Relaxed structures from a DFT study of 2H-MoTe2 (P63/mmc) with Si on 2.08% of the Te sites (5.4×10²⁰ cm⁻³); bulk layered crystal, periodic array of neutral dopants, at the undoped r2SCAN+rVV10 lattice

They can include metastable forms, forms that only their symmetry keeps from distorting, and reference structures, such as a clean host or a free molecule. Many lattices were held, and may come from another functional.

A doped cell (24 Mo, 1 Si and 47 Te atoms), relaxed in r2SCAN+rVV10 on the undoped crystal's lattice:
72
Lattice="0 12.2706 0 -10.6266 6.1353 0 0 0 14.1809" pbc="T T T"
Te -3.544 4.087 1.762
Te 0 4.089 1.754
Te -8.853 7.152 1.754
Te -5.312 7.151 1.762
Te -1.77 7.156 1.763
Te -7.082 10.222 1.762
Te -3.545 10.221 1.762
Te 0 10.219 1.762
Te -8.857 13.292 1.762
Te -5.315 13.287 1.762
Te -1.773 13.287 1.754
Te -7.081 16.356 1.762
Mo 0 2.041 3.543
Mo -5.312 5.108 3.56
Mo -1.769 5.107 3.558
Mo -7.087 8.175 3.557
Mo -3.542 8.176 3.56
Mo 0 8.177 3.56
Mo -8.857 11.242 3.557
Mo -5.314 11.243 3.56
Mo -1.771 11.246 3.557
Mo -7.084 14.312 3.56
Mo -3.54 14.31 3.557
Mo -8.856 17.382 3.557
Te -1.761 1.024 5.351
Te -3.541 4.085 5.354
Te 0.001 4.074 5.352
Te -8.866 7.16 5.351
Te -5.315 7.153 5.355
Te -1.769 7.153 5.355
Te -7.085 10.221 5.354
Te -3.542 10.223 5.354
Te 0 10.223 5.354
Te -8.857 13.288 5.355
Te -5.312 13.288 5.355
Te -7.084 16.358 5.354
Te -3.517 2.046 8.801
Te -8.863 5.133 8.802
Te -1.756 5.096 8.8
Te -7.103 8.181 8.8
Te -3.538 8.182 8.788
Te -8.863 11.231 8.8
Te -1.757 11.268 8.801
Te -7.081 14.317 8.788
Te -5.306 5.112 8.892
Te -5.313 11.248 8.891
Te -10.623 14.321 8.892
Si -10.624 8.182 9.658
Mo -3.468 4.051 10.63
Mo -1.84 7.123 10.621
Mo -5.305 7.24 10.62
Mo -7.15 10.187 10.629
Mo -3.471 10.182 10.622
Mo -8.779 13.259 10.621
Mo -5.315 13.375 10.621
Mo -7.148 16.317 10.621
Mo -10.624 16.443 10.631
Mo -8.701 7.072 10.67
Mo -10.623 10.403 10.669
Mo -1.92 13.206 10.671
Te -10.623 8.183 12.331
Te -5.313 5.117 12.354
Te -3.539 8.181 12.446
Te -5.306 11.252 12.354
Te -10.623 14.312 12.354
Te -7.081 14.317 12.447
Te -1.796 5.146 12.484
Te -7.039 8.192 12.483
Te -1.78 11.207 12.485
Te -8.822 11.281 12.483
Te -3.581 14.327 12.484
Te -8.839 17.343 12.483
